{"compound": "rocksalt ZnO (001) surface", "space_group": "#225", "system": "6.4 Å film", "method": "HSEsol", "calculated direct gap Eg,dir [eV]": 3.758, "lab value": "bulk ZnO (P63mc): band gap 3.37 eV (300 K)"}
{"compound": "zincblende SnC (110) surface", "space_group": "#216", "system": "5.4 Å film, hydrogen-capped", "method": "HSE06@PBE", "calculated direct gap Eg,dir [eV]": 3.315}
{"compound": "BaZrO3", "space_group": "#140", "system": "N_O center (site 2 of 2), 16.7% N", "method": "revPBE", "total spin moment ms of the cell [μB]": 1, "largest local spin magnetic moment μ_spin [μB]": 0.805}
{"compound": "In3Al2P5", "space_group": "#160", "method": "DFT (PBE)", "electron effective mass [m_e]": 0.38}
{"compound": "VWS2Se2", "system": "2D slab", "method": "vdW-DF2", "remark": "doubtful", "WF [eV]": 5.90}
{"compound": "Fe2CoNi (110) surface", "space_group": "#47", "system": "8.2 Å film", "method": "DFT (PBEsol)", "WF [eV]": 4.78}
{"compound": "rutile VO2", "space_group": "P42/mnm", "system": "(001) surface, 4.2 Å film", "method": "HSE06 hybrid DFT", "net magnetic moment μ [Bohr magnetons per atom]": 0.11}
{"compound": "Co2Al5", "space_group": "#194", "system": "Ni_Al center (next to 10 Al and 3 Co), 1 in 20", "method": "MACE-MPA-0 (machine-learned potential)", "energy of substitution [eV]": 0.26}
{"compound": "α-B", "space_group": "R-3m", "system": "neutral B interstitial, 48-atom cell", "method": "r2SCAN meta-GGA", "greatest distance moved by any host atom [Å]": 0.121}
{"compound": "Ga5AlP4As2", "space_group": "#156", "system": "Ga_P⁰ center (site 4 of 4), 36-atom cell, from the pure elements", "method": "PET-OMat-S (machine-learned potential)", "energy of formation [eV]": 1.31}
{"compound": "ScBi2AlO6", "space_group": "R3", "system": "Cd substituting for Bi (site 1 of 2), 25% Cd", "method": "DFT (PBEsol)", "remark": "doubtful", "c-axis lattice parameter [Å]": 13.72}
{"compound": "MoSeTe", "space_group": "#164", "system": "2D slab, 2 layers", "method": "HSE06@PBE", "ionization potential (IP) [eV]": 5.55}
{"compound": "PtTe (10-11) surface", "space_group": "#166", "system": "13.5 Å film", "method": "PW91", "N(E) within ~0.2 eV of EF [states/eV per atom]": 0.542}
{"compound": "TaMoCo2", "space_group": "#65", "system": "Pd_Co center, 25% Pd", "method": "DFT (PBEsol)", "N(E) within ~0.4 eV of EF [states/eV per atom]": 0.891}
{"compound": "Si3N4", "system": "(0001)-cut slab, about 7 Å thick, with Sb for the outermost N", "method": "HSE06@PBE", "ionization potential (IP) [eV]": 5.72}
{"compound": "fcc Ru", "method": "DFT (PBE)", "Drude ħω_p (rms average over x, y and z) [eV]": 10.37, "ρ × λ (directional average) [10⁻¹⁶ Ω m²]": 3.547, "ν_VRH": 0.254, "longitudinal wave speed cL in a polycrystal [km/s]": 6.739, "aggregate shear-wave velocity VS [km/s]": 3.870, "Debye temperature derived from elastic moduli [K]": 533.3, "lab value": "Ru (P63/mmc): product of resistivity and mean free path 5.06 10⁻¹⁶ Ω m² (film, by Fuchs' model, Fuchs-Sondheimer fit of resistivity against thickness); Ru (hcp, P63/mmc): Poisson's ratio 0.25 (298 K, annealed), longitudinal speed of sound 6530 m/s (293 K), transverse speed of sound 3740 m/s; Ru (hexagonal, P63/mmc): Debye temperature 600 K"}
{"compound": "InAs", "system": "(110)-cut slab, about 9 Å thick, with Sb for the outermost As", "method": "PBE0@PBE", "calculated electronic band gap [eV]": 1.86}
{"compound": "AgAlTe2", "space_group": "I-42d", "method": "r2SCAN meta-GGA", "lattice parameter along the a axis [Å]": 6.375, "c-axis lattice parameter [Å]": 12.10, "lab value": "a = 6.309, c = 11.85 Å (chalcopyrite, 298 K)"}
{"compound": "alpha-SnO", "space_group": "#129", "system": "2D slab, 4 layers", "method": "PBE+D3(BJ)", "conduction band minimum below the vacuum level [eV]": 3.92, "lab value": "SnO (P4/nmm): electron affinity 3.8 eV (printed film about 4 nm thick, UPS)"}
{"compound": "MgZn3O4", "space_group": "Cm", "system": "(010) surface, 4.9 Å film", "method": "DFT (PBE)", "conduction band minimum below the vacuum level [eV]": 3.98}
{"compound": "CsCl-type LiPb (110) surface", "system": "9.9 Å film", "method": "DFT (PBE)", "WF [eV]": 3.70}
{"compound": "NaAlGe", "space_group": "#129", "system": "V_Ge⁰ center, 24-atom cell", "method": "r2SCAN meta-GGA", "N(E) within ~0.4 eV of EF [states/eV per atom]": 0.171}
{"compound": "Hg2ZnS3", "space_group": "P3m1", "method": "DFT (PBE)", "calculated HOMO-LUMO energy gap ΔEHL [eV]": 0.000}
{"compound": "BiSb", "space_group": "#160", "method": "DFT (PBE)", "remark": "doubtful: so small a gap may close between the k-points", "calculated electronic band gap [eV]": 0.03}